Q: What does DFT-PBE give for chromium dioxide [No. 62] (ferromagnetic order)?
A: The net spin moment is 0.7 μB per atom.
As measured, CrO2 (P42/mnm) has a saturation moment per atom of 0.67 μB (approximate).

Task: estimate the DFT-r2SCAN result for beta-manganese dioxide (uniaxial strain ε = +2% along [001]).
Answer: net spin moment 0.0 μB per atom

Task: estimate the DFT (LDA) result for CoNi2Pd [No. 65] (with the lattice vectors of CoNi2Cu).
Answer: net spin moment 0.8 μB per atom

Q: What does DFT-PBEsol give for MnFeNi2P2 [No. 31] (under biaxial strain of +2% in the (001) plane)?
A: The net spin moment is 0.5 μB per atom.

Q: What does DFT-PBEsol give for fcc nickel?
A: The net spin moment is 0.7 μB per atom.
In experiments on it, the saturation moment per atom is 0.6 μB (bulk).

Q: What does DFT-r2SCAN give for Rb4CoAuC4 [No. 164]?
A: The net spin moment is 0.0 μB per atom.

Task: estimate the DFT-PBEsol result for a sheet of VSSe.
Answer: net spin moment 0.3 μB per atom

Q: What does DFT-PBE give for Co2PdNi [No. 65]?
A: The net spin moment is 1.1 μB per atom.

Task: estimate the PBE+U result for Gd6Pt13Ga4 [Im-3m].
Answer: net spin moment 1.9 μB per atom

Task: estimate the DFT-PBEsol result for manganese sulfide [No. 194] (remark: not the ground state).
Answer: net spin moment 1.0 μB per atom

Q: What does DFT-PBE give for antiperovskite Co3SnC (biaxially strained by +2.4% in the (001) plane, cell otherwise fixed)?
A: The net spin moment is 0.4 μB per atom.

Task: estimate the PBE+U result for FeZnCr4O8 [No. 8].
Answer: net spin moment 0.0 μB per atom

Q: What does DFT-PBE give for a sheet of HfVSe2Te2?
A: The net spin moment is 0.2 μB per atom.

Task: estimate the DFT-PBE result for RuPt2NiSi4 [Pm].
Answer: net spin moment 0.0 μB per atom

Q: What does DFT-PBE give for NiPtCu [No. 156]?
A: The net spin moment is 0.2 μB per atom.

Q: What does SCAN give for sodium ferrite [No. 92] (initial structure: P41212) (remark: not the ground state)?
A: The net spin moment is 1.2 μB per atom.
As measured, NaFeO2 (R-3m) has a saturation moment per atom of 1.25 μB (in a saturating field, pulsed-field magnetization to 25 T).

Task: estimate the DFT-PBE result for LuFeAl2O6 [No. 155] (remark: not the ground state).
Answer: net spin moment 0.5 μB per atom

Q: What does DFT-PBEsol give for spinel nickel germanate (under biaxial strain of -0.75% in the (001) plane)?
A: The net spin moment is 0.6 μB per atom.

Task: estimate the DFT-r2SCAN result for Mn2Fe3Co3 [No. 25] (under uniaxial strain of +3.6% in the [100] direction, other dimensions fixed).
Answer: net spin moment 2.4 μB per atom

Task: estimate the DFT-PBE result for Na2CrO2 [No. 71].
Answer: net spin moment 0.7 μB per atom

Task: estimate the optB86b-vdW result for CdMnPI [Cm] (+1% biaxial strain in the (001) plane).
Answer: net spin moment 0.0 μB per atom

Q: What does DFT-PBEsol give for Sr2VTaO6 [No. 123]?
A: The net spin moment is 0.2 μB per atom.

Q: What does AM05 give for CoPd [No. 166]?
A: The net spin moment is 1.1 μB per atom.
In the lab, CoPd (alloy, Fm-3m) shows a saturation moment per atom of 1.165 μB (magnetic induction).

Q: What does PBE+U give for Bi2Cr2Fe2O9 [No. 14]?
A: The net spin moment is 0.0 μB per atom.

Q: What does DFT-PBEsol give for Fe2CoPd [No. 123]?
A: The net spin moment is 1.9 μB per atom.

Q: What does DFT (LDA) give for KMnAs [P4/nmm]?
A: The net spin moment is 0.0 μB per atom.

Task: estimate the DFT-PBE result for HfVO4 [No. 113] (ferromagnetic order).
Answer: net spin moment 0.2 μB per atom

Task: estimate the DFT-r2SCAN result for Mn3AgN [No. 115].
Answer: net spin moment 0.0 μB per atom

Q: What does vdW-DF give for an isolated sheet of vanadium diselenide (remark: doubtful)?
A: The net spin moment is 0.4 μB per atom.

Task: estimate the DFT (LDA) result for CrMnP2S6 [C2] (+1.5% biaxial strain in the (001) plane, other dimensions held).
Answer: net spin moment 0.7 μB per atom

Task: estimate the r²SCAN+D3(BJ) result for gadolinium nitride [No. 225].
Answer: net spin moment 3.5 μB per atom
In experiments on GdN (Fm-3m), the saturation moment per atom is 3.3 μB (0 K).

Task: estimate the HSE03 result for an isolated sheet of nickel oxide (remark: doubtful: the cells may be in different spin or electronic states, so their differences needn't come from the stated change).
Answer: net spin moment 0.5 μB per atom